First-principles data

We ran r²SCAN on Cu2SiTe3 (space group Cc) and found that its volume is 26.0 Å³ per atom.
We ran r²SCAN with independent particles and HSE06's gap, at 589 nm on As4 Mg11 Se5 (space group I-4m2, #119) (gap: HSE06, wavelength: 589, thickness: 500) and found that its refractive index at 589 nm, if that lies below the direct gap is 2.57 and its birefringence at 589 nm, if that lies below the direct gap is 0.040.
When La2HfTaO7F (space group P-1) is calculated with HSE06, the energy of formation is -3.56 eV per atom.
When K1 Mo1 O3(100) (space group Pm-3m, #221) is calculated with r²SCAN, the surface energy is 0.92 J/m².
We ran r²SCAN on antiperovskite manganese nickel nitride(110) (space group Pm-3m, #221) and found that its surface energy is 1.66 J/m².
When Ba1 Bi2 Ca6 O6 Si1 (space group Cmcm, #63) is calculated with HSE06, the theoretical least direct gap is 1.72 eV.
When Rb2O2 (rubidium peroxide) (space group Immm, #71) is calculated with r²SCAN, the volume is 22.1 Å³ per atom.
When As1 Hf16 Li32 N31 (space group P3m1, #156) is calculated with r²SCAN, the volume is 10.1 Å³ per atom.
We ran r²SCAN on Ni3 O8 Rh3 (space group P4332, #212) and found that its volume is 10.6 Å³ per atom.
We ran r²SCAN on Fe3 Zn1 (space group P42/mcm, #132) and found that its largest atomic moment is 2.80 μB, its magnetisation is 1.87 T, its size of the spin polarisation at Fermi level is 39 % and its lead of parallel spins over the best other order is 87 meV per magnetic atom.
When SiSe2 (silicon diselenide) (space group I-42d, #122) is calculated with HSE06, the volume is 83.1 Å³ per atom. Measurements on SiSe2 (Ibam) find a volume of 28.25 Å³/atom (diffraction).
When Cu1 Er4 Na3 O32 Pd24 (space group Imm2, #44) is calculated with r²SCAN, the energy of formation is -1.23 eV per atom.
We ran r²SCAN, with faces that a learned potential relaxed and DFT didn't on Y3Sb5O12 (space group I-43m) and found that its formation energy of a 5 nm particle, from slabs that a learned potential relaxed and DFT didn't is -2.284 eV per atom.
We ran HSE06 with spin-orbit coupling on Ba6 O1 Si2 (space group P21/c, #14) and found that its excess of the least direct gap over the band gap by HSE06 with spin-orbit coupling is 0.00 eV and its narrowing of HSE06's band gap by spin-orbit coupling is 0.00 eV.
When Cu1 Mg2(112) (space group Fddd, #70) is calculated with r²SCAN, the surface energy is 1.09 J/m².
When Be3 H4 Te5 Zn4 (space group C2, #5) is calculated with r²SCAN+rVV10, the density is 4.89 g/cm³, the energy above competing phases is 11 meV/atom and the cohesive energy is 2.87 eV/atom.